Q: What does optB88-vdW give for TiSSe (No. 187)?
A: The formation energy from the elements is -1.25 eV atom⁻¹.

Q: What does GGA-PBE give for CrTaC2 (No. 123)?
A: The D_calc is 10.33 g cm⁻³, the average nearest-neighbor distance ⟨dNN⟩ is 2.166 Å, the cell length a is 3.088 Å, the c-axis length is 4.332 Å and the mean Cr-site bond distance (CN = 6) is 2.178 Å.

Q: What does GGA-PBE give for ordered AlP0.5As0.5 (No. 160)?
A: The cell volume per atom is 22.2 Å^3/atom.

Task: estimate the HSE result for β-Cu2HgI4 (No. 121) (uniaxial strain ε = +2.4% along [110]).
Answer: theoretical minimum direct band gap 1.732 eV
As measured, Cu2HgI4 (I-42m) has a band gap of 1.96 eV (film, optical measurement).

Q: What does r2SCAN+rVV10 give for B2 CoAl (Pm-3m)?
A: The cell volume per atom is 11.2 Å^3/atom.

Q: What does HSE give for BeSO4 (No. 216)?
A: The theoretical minimum direct band gap is 7.845 eV.

Q: What does SevenNet-l3i5 (machine-learned potential) give for Ta2O5 (No. 65)?
A: The formation energy from the elements is -2.84 eV atom⁻¹.
Measurements on Ta2O5 (phase not stated) find a formation enthalpy of -2040 kJ/mol (298 K).

Q: What does PW91 give for PbSi5C2Ge4 (No. 6) (remark: doubtful: it includes the strain energy of another functional's geometry)?
A: The formation energy from the elements is 0.30 eV atom⁻¹.

Q: What does PET-OMat-S (machine-learned potential) give for NbP (No. 109) ((001) in-plane biaxial strain of -1%) (remark: without LO-TO splitting)?
A: The top zone-centre optical mode is 375 1/cm.
Experimentally, unstrained NbP (I41md) has a highest zone-centre phonon of 391 cm⁻¹ (single crystal, Raman at room temperature).

Q: What does PBE+D3(BJ) give for hcp Ag (No. 194) ((0001) in-plane biaxial strain of -1.2%)?
A: The theoretical band gap is 0.00 eV.
Experiment gives unstrained Ag (Fm-3m) a band gap of 0 eV (a metal, no gap).

Task: estimate the PET-OMat-S (machine-learned potential) result for Rb2WO4 (No. 227).
Answer: arithmetic mean of the Voigt and Reuss shear moduli 17.56 GPa, Young's modulus E in the Hill approximation 44.70 GPa, single-crystal elastic constant C11 64.11 GPa, single-crystal elastic constant C12 17.15 GPa and single-crystal elastic constant C44 14.44 GPa

Q: What does LDA give for TaWMo2S8 (No. 25)?
A: The DOS within ~0.4 eV of EF is 0.230 states/eV per atom.